Crystal	Space group	System	experiment	Functional	Result
orthorhombic Sc5InN6	Cmmm	under biaxial strain of +2% in the (100) plane	-	DFT-r2SCAN	V/N 12.0 Å3/atom
rhombohedral Ge5SiN8	R-3m	under biaxial strain of +2% in the (0001) plane	-	DFT-PBEsol	elastic strain energy 13.97 meV atom⁻¹; half-trace of the in-plane stress tensor (compression negative) 11.39 GPa
rhombohedral YSc2InN4	R3m	under biaxial strain of -2.4% in the (0001) plane	-	DFT-PBEsol	ε_zz (z normal to the (0001) plane) 1.305 %
tetragonal Cu2ZnSnS4	I-4	-	formation enthalpy = -468 kJ/mol (at 298 K, by reaction calorimetry from simple sulphides)	PET-OMat-S+D3(BJ) (machine-learned potential)	formation energy per atom -0.53 eV/atom
monoclinic Li2TaNbO6	C2	under biaxial strain of -0.5% in the (100) plane	-	DFT-PBEsol	maximum first-shell bond length around tantalum 2.025 Å; ε_zz (z normal to the (100) plane) 0.048 %
Fe7Co	Immm	+0.5% biaxial strain in the (001) plane	-	DFT-PBEsol	V/N 11.0 Å3/atom
tetragonal Mo5As4	I4/m	shear strain of +3.38% between the [100] and [001] directions	-	DFT-PBEsol	nearest-neighbor distance averaged over all atoms 2.508 Å; d_min(Mo–first shell) 2.477 Å; maximum first-shell bond length around molybdenum 2.802 Å
cubic NiSi2	Fm-3m	-	-	DFT-PBEsol	incompressibility 157 GPa